NaRhO2 (P63/mmc) by r2SCAN+rVV10 => average volume per atom 11 Å³/atom [lab value: NaRhO2 (R-3m): volume 10.75 Å³/atom (diffraction)]
Ti5Ge2Sb2 (Cmce) by r2SCAN meta-GGA => net magnetic moment μ 0.0 μB/atom
BaAl2O4 (P6_322) by r2SCAN meta-GGA => crystal density 4.07 g/cm³, E_hull (compound itself excluded from the hull) -20 meV atom⁻¹, crystal binding energy relative to isolated atoms 6.26 eV atom⁻¹ [lab value: BaAl2O4 (P63): density 3.99 g/cm³]
NbTe5 (Cmcm) by rev-vdW-DF2 => average volume per atom 31 Å³/atom
NaCr2S4 (P2/m), double counting: fixed, bands: r2scan, kelvin: 600 by r2SCAN+DMFT at 600 K with a fixed double counting => magnetic-ion contribution to the states at the poorer edge of the DMFT gap (0 if there is no gap or a wide band sets it) 0.00 %
NiAs-type ScTe (P63/mmc), (10-11) surface by r2SCAN meta-GGA => surface energy per unit area 0.8 J/m2
Ca3MgFe2(CO3)6 (P-3) by HSE06 hybrid DFT => theoretical band-gap energy 4.0 eV
Sr3Fe2O5 (Immm) by spin-polarised G0W0 from HSE06 (with PBEsol+U's spin-orbit coupling added) => conduction-band-edge exchange splitting ΔEex (G₀W₀/HSE06 + SOC) 0.00 eV, QP band gap Eg (G0W0/HSE06, with SOC) 2.37 eV, HSE06+G0W0+SOC energy of the lowest empty d level relative to the conduction band minimum 1.63 eV
K2NaVOF5 (I4mm) by r2SCAN+U => ΔEf -3.1 eV atom⁻¹
ordered CdTe0.75Se0.25(100) surface (Pmn2_1) by r2SCAN+rVV10 => surface energy per unit area 0.3 J/m2
Sm2Co2Ga (Immm) by r2SCAN meta-GGA (remark: 4f moments left out) => maximum on-site magnetic moment 1.54 Bohr magnetons, saturation magnetisation μ_0M_s 0.29 T, spin polarization ratio at the Fermi energy (absolute value) 6 %, energy of the lowest non-ferromagnetic order relative to the ferromagnetic state 35 meV per magnetic atom
BaRh2Si9 (C2/c) by HSE06 hybrid DFT => theoretical band-gap energy 0.3 eV
LaAgNb2O7 (I-4m2) by r2SCAN meta-GGA => B0 109 GPa
Mn5Fe4O12 (P-1) by r2SCAN+U => maximum on-site magnetic moment 3.98 Bohr magnetons, saturation magnetisation μ_0M_s 0.15 T, energy of the lowest non-ferromagnetic order relative to the ferromagnetic state -130 meV per magnetic atom
LiY6S8(100) surface (Fm-3m) by r2SCAN meta-GGA => surface energy per unit area 0.6 J/m2
Ti3Mn2In (P4/mmm) by r2SCAN meta-GGA => average volume per atom 15 Å³/atom
LuFe6Sn6 (P6/mmm) by r2SCAN meta-GGA => crystal density 9.01 g/cm³, E_hull (compound itself excluded from the hull) 59 meV atom⁻¹, crystal binding energy relative to isolated atoms 4.05 eV atom⁻¹, DOS(EF) 0.42 per eV per atom
Hf3SiO8 (P-43m) by derived from the RPA on formation and cohesion (on r2SCAN's orbitals) => ΔEf per O atom (RPA) -5.33 eV
Cs2AgNbS4 (Fddd) by r2SCAN+rVV10 => theoretical band-gap energy 2.5 eV
NaAgCdS2 (P2/m) by r2SCAN+rVV10 => B0 44 GPa
CdCr2SeS3 (Imm2) by r2SCAN meta-GGA => ΔEf -1.0 eV atom⁻¹
Sr3Al2O6 (C2/c) by r2SCAN meta-GGA => net magnetic moment μ 0.0 μB/atom
NaZnAs (P4/nmm) by HSE06 hybrid DFT => theoretical direct band gap 1.22 eV
Ti2Si(211) surface (I4/mcm) by r2SCAN meta-GGA => work function 4.2 eV
NaAsTe2 (C2/c) by r2SCAN+rVV10 => crystal density 4.81 g/cm³, E_hull (compound itself excluded from the hull) 25 meV atom⁻¹, crystal binding energy relative to isolated atoms 2.72 eV atom⁻¹
Mn3Co4Ge (I4/mmm) by PBEsol+DMFT at 600 K with a fixed double counting => magnetic-ion contribution to the states at the poorer edge of the DMFT gap (0 if there is no gap or a wide band sets it) 0.00 %
ScHf4NbSi4 (Pm) by r2SCAN meta-GGA => average volume per atom 18 Å³/atom
scheelite-type CaSeO4 by HSE06 hybrid DFT => theoretical direct band gap 5.86 eV
ordered Zr1.5Ti0.5PbN (P3m1) by r2SCAN meta-GGA => B0 134 GPa
Au2Be (I4/mmm) by optB86b-vdW => ΔEf -0.1 eV atom⁻¹
NdVO3 (P21/m) by r2SCAN+U => B0 186 GPa
La4N2Cl (P-3m1), no spin by r2SCAN+rVV10 => theoretical band-gap energy 0.0 eV